Computed values

## orthorhombic Cu2ZnSiS4
MACE-MPA-0 (machine-learned potential) results
mean atomic volume: 18 Å³ per atom
measured: volume = 18.26 Å³/atom (296 K, diffraction)

## 4H-ZnS, uniaxially strained by +2% along [0001]
SevenNet-l3i5 (machine-learned potential) results
mean atomic volume: 20 Å³ per atom
measured: unstrained ZnS (4-layer polytype, P63mc): volume = 19.81 Å³/atom (diffraction)

## AuCu3-type UPb3 (space group Pm-3m)
SevenNet-0 (machine-learned potential) results
mean atomic volume: 28 Å³ per atom
measured: volume = 27.49 Å³/atom (diffraction)

## Al5 Mo1 (space group P321)
r²SCAN results
mean atomic volume: 15 Å³ per atom
measured: volume = 15.45 Å³/atom (diffraction)

## Ba3 Bi1 Na3 Sb2 (space group P-62m)
SCAN+rVV10 results
mean atomic volume: 35 Å³ per atom

## Nb1 O6 Ti2 (space group P-31m)
GGA-PBEsol results
remark: doubtful
mean atomic volume: 11 Å³ per atom

## MoP2 (space group Pa-3)
SevenNet-l3i5 (machine-learned potential) results
mean atomic volume: 18 Å³ per atom

## Ga1 O5 Sr1 Ta1 (space group C2/c), uniaxially strained by +1.5% along [010]
GGA-PBEsol results
mean atomic volume: 14 Å³ per atom

## C24H18N6 (space group P-1)
HSE06+D3 results
mean atomic volume: 10 Å³ per atom
measured: volume = 10.20 Å³/atom (298 K, diffraction)

## post-aragonite CaCO3 (space group Pmmn), at 4 GPa
GGA-PBEsol results
mean atomic volume: 10 Å³ per atom
measured: CaCO3 (R-3c) at ambient pressure: volume = 12.22 Å³/atom (diffraction)

## Al2 P1 Sb1 (space group I-42d), uniaxially strained by -0.8% along [100]
PET-OMat-S (machine-learned potential) results
mean atomic volume: 25 Å³ per atom

## S4 Zr5 (space group I4/m), at a pressure of 10 GPa
PET-OMat-S (machine-learned potential) results
mean atomic volume: 19 Å³ per atom

## CoAg2Ni6Cu6 (space group Fmm2), at 2 GPa
GGA-PBEsol results
mean atomic volume: 11 Å³ per atom

## Au1 Sb3 Sn2 (space group Cc)
PET-OMat-S (machine-learned potential) results
mean atomic volume: 35 Å³ per atom

## HfNbGaC (space group P-6m2)
TM results
mean atomic volume: 15 Å³ per atom

## Y3CuSe6 (space group P-1), +2% uniaxial strain along [001]
r²SCAN results
mean atomic volume: 25 Å³ per atom